HSE gives Au2Cu3 (0001) [R-3m, no. 166] (7.1 Å film) a theoretical E_g of 0.0 eV.
GGA-PBEsol predicts that La2Pd4AgGa3 [P-4m2, no. 115] has a theoretical E_g of 0.0 eV.
GGA-PBEsol predicts that Fe3Al2B2 (110) [Cmmm, no. 65] (14.2 Å film) has a theoretical E_g of 0.0 eV.
optB88-vdW predicts that BaAg2Sb2 (110) [P4/nmm, no. 129] (4.8 Å film) has a theoretical E_g of 0.0 eV.
PBE0@PBE predicts that an isolated sheet of 1T-HfS2 (1 layer) has a theoretical E_g of 2.9 eV. Measurements on bulk HfS2 (1T octahedral layered, P-3m1) find a band gap of 1.96 eV.
HISS+SOC gives NaCa3Bi2H (100) [Immm, no. 71] (11.5 Å film) a theoretical E_g of 0.0 eV.
LDA gives Ca4AlSn3 (101) [I4/mcm, no. 140] (13.3 Å film) a theoretical E_g of 0.0 eV.
HSE gives Cu3AgO4 [Fmmm, no. 69] a theoretical E_g of 0.0 eV.
HSE gives HfZrTi2Al3 [Amm2] a theoretical E_g of 0.0 eV.
r2SCAN+rVV10 predicts that LaNi2Si2 (100) [P4/nmm, no. 129] (8.1 Å film) has a theoretical E_g of 0.0 eV.
TM predicts that karelianite (V2O3) has a theoretical E_g of 0.0 eV. Experiment gives V2O3 (monoclinic, antiferromagnetic insulator, C2/c) a band gap of 0.75 eV (single crystal, optical conductivity).
GGA-PBEsol predicts that Mg3Y3CuGe2 [P-62m, no. 189] has a theoretical E_g of 0.0 eV.
HSE predicts that Hf3Co2Au3 (10-10) [P-62m, no. 189] (18.0 Å film) has a theoretical E_g of 0.0 eV.
HSE predicts that the (100) surface of RbPO3 [P21/c] (11.9 Å film) has a theoretical E_g of 6.4 eV.
HISS gives dittmarite-type KH2NiPO5 a theoretical E_g of 6.4 eV.
HSEsol predicts that Pd3Ag4 [Immm] has a theoretical E_g of 0.0 eV.
HSE predicts that the (11-20) surface of MgV4AlC2 [P-6m2] (5.8 Å film) has a theoretical E_g of 0.0 eV.
GGA-PBEsol gives TiWNi2Si2 (010) [P2_1/m, no. 11] (9.0 Å film) a theoretical E_g of 0.0 eV.
HSE predicts that GaBi2 [I4/mmm, no. 139] has a theoretical E_g of 0.0 eV.
HISS predicts that a (110)-cut slab of CuGeP2 (about 8 Å thick (on the ordered crystal's own axes), with Sb for the outermost P) (remark: doubtful) has a theoretical E_g of 0.2 eV.
HSE gives Hg3STe2 (010) [Imm2, no. 44] (20.1 Å film) a theoretical E_g of 0.5 eV.
AM05+U gives GdNi4In [F-43m, no. 216] a theoretical E_g of 0.0 eV.
HSE12+SOC predicts that the (100) surface of Rb2MgClBr3 [Immm] (12.5 Å film) has a theoretical E_g of 4.9 eV.
GAM predicts that In3Sn3GaBi [Pmm2] has a theoretical E_g of 0.0 eV.